Calculated properties

| Crystal | Space group | Case | Functional | Remark | Result | experiment |
|---|---|---|---|---|---|---|
| orthorhombic Sc6AsPS4 | Pmmm, #47 | 1 + 1 superlattice | r²SCAN | - | volume 18.5 Å³ per atom | - |
| tetragonal Mn2Fe4SnSi | P4/nmm, #129 | 2 + 2 superlattice | GGA-PBEsol | - | theoretical band gap 0.00 eV | - |
| orthorhombic La2Pd2Ga4SiGe | Pmm2, #25 | 1 + 1 superlattice | GGA-PBEsol | - | formation energy -0.76 eV per atom | - |
| orthorhombic InGa2As2Sb | Imm2, #44 | - | r²SCAN | - | volume 26.5 Å³ per atom | - |
| tetragonal NaPoS2 | I41/amd, #141 | - | GGA-PBEsol | - | density of states within about 0.4 eV of the Fermi level 0.217 states/eV per atom | - |
| anatase-type ZrO2 | I41/amd | - | r²SCAN | - | volume 14.4 Å³ per atom | ZrO2 (P21/c): volume = 11.70 Å³/atom (diffraction) |
| Cr3Mo3Si2 | R32 | 1 + 1 superlattice | GGA-PBEsol | - | theoretical band gap 0.00 eV | - |
| hexagonal Cu3Sn | P63/mmc, #194 | - | GGA-PBEsol | - | density of states within about 0.4 eV of the Fermi level 0.280 states/eV per atom | - |
| orthorhombic PdAg4 | Immm, #71 | - | HSE | - | density of states within about 0.4 eV of the Fermi level 0.223 states/eV per atom | - |
| rhombohedral Ba4Pt2CuAu | R3m, #160 | 1 + 1 superlattice | rVV10 | doubtful: it includes the strain energy of another functional's geometry | formation energy -0.54 eV per atom | - |
| orthorhombic TaCoMo | Imma, #74 | 1 + 1 superlattice | RPA@PBEsol | doubtful: it includes the strain energy of another functional's geometry | formation energy 0.00 eV per atom | - |
| Ca4LaLuGe2N2 | P4/mmm | 1 + 1 superlattice | HSE | doubtful: it includes the strain energy of another functional's geometry | formation energy -0.98 eV per atom | - |
| tetragonal Mn2AlIn | P4/mmm, #123 | - | LDA | - | density of states within about 0.4 eV of the Fermi level 0.639 states/eV per atom; spin polarisation near the Fermi level -35.52 %; largest spin moment on one atom 2.818 μB | - |
| tetragonal MgP2 | I4122, #98 | - | HSE | - | bulk modulus 50 GPa | - |
| tetragonal V2Cu2AlIn | P4mm, #99 | 1 + 1 superlattice | PET-OMat-S (machine-learned potential) | - | shear modulus (Hill average) 60.35 GPa; Young's modulus (Hill average) 156.1 GPa; highest zone-centre vibration of the computed cell 325.8 cm⁻¹; Poisson's ratio (Hill average) 0.294; longitudinal speed of sound in a polycrystal 5.426 km/s; transverse speed of sound in a polycrystal 2.933 km/s | - |
| hexagonal Mg4NiPdAl2 | P-6m2, #187 | 3 + 3 superlattice | HSE | - | formation energy -0.42 eV per atom | - |
| BaCaMg4Sb4 | Cmmm | 1 + 1 superlattice | SG4 | - | formation energy -0.62 eV per atom | - |
| orthorhombic TaMoRhCu5 | Amm2, #38 | 1 + 1 superlattice | r²SCAN | - | formation energy 0.14 eV per atom | - |
| hexagonal Rh3Ir | P63/mmc, #194 | - | WC | - | density of states within about 0.4 eV of the Fermi level 1.529 states/eV per atom | - |
| CrWMn2O8 | C2/m | 2 + 2 superlattice | r²SCAN | - | mean electron effective mass 1.18 electron masses | - |
| A15 Nb3Sn | - | - | TM | doubtful: the average over energy may be far from the value at the Fermi level itself, and can even change the other way | density of states within about 0.4 eV of the Fermi level 1.170 states/eV per atom | - |
| tetragonal HfMn2AsP | P4/mmm, #123 | 1 + 1 superlattice | vdW-DF-cx | - | density of states within about 0.4 eV of the Fermi level 0.797 states/eV per atom | - |
| orthorhombic VMoB3 | Amm2, #38 | 1 + 1 superlattice | HSE | - | density of states within about 0.4 eV of the Fermi level 0.281 states/eV per atom | - |
| cubic TaCoNiAl | F-43m, #216 | 1 + 1 superlattice | r²SCAN | - | formation energy -0.39 eV per atom | - |
| BaGaBi | P3m1 | - | HSE | - | volume 34.0 Å³ per atom | - |
| orthorhombic MoWIr2Co4 | Amm2, #38 | 1 + 1 superlattice | TASK | doubtful | net magnetic moment 0.47 μB per atom | - |
| tetragonal Sc6Ru4FeCo | P4/mmm, #123 | 1 + 1 superlattice | AM05 | doubtful: it includes the strain energy of another functional's geometry | formation energy -0.36 eV per atom | - |
| Ta3Nb3Pt2 | R32 | 1 + 1 superlattice | r²SCAN | - | density of states within about 0.4 eV of the Fermi level 0.969 states/eV per atom | - |
| Ti6TeS | Amm2 | 1 + 1 superlattice | HSE | - | volume 16.5 Å³ per atom | - |
| rhombohedral Nb2Ru3Ge2 | R3m, #160 | - | r²SCAN | - | volume 15.9 Å³ per atom | - |
| orthorhombic Ti4Zn2ON | Amm2, #38 | 1 + 1 superlattice | r²SCAN | - | density of states within about 0.4 eV of the Fermi level 0.569 states/eV per atom | - |
| Mn2SSe2 | - | nanosheet, two layers, turned 180°, Se over S | r2SCAN+rVV10 | - | lattice constant a 3.565 Å; mean distance to the nearest neighbour 2.505 Å; height between the outermost atoms 14.85 Å; spacing of the two layers' centres 8.953 Å | - |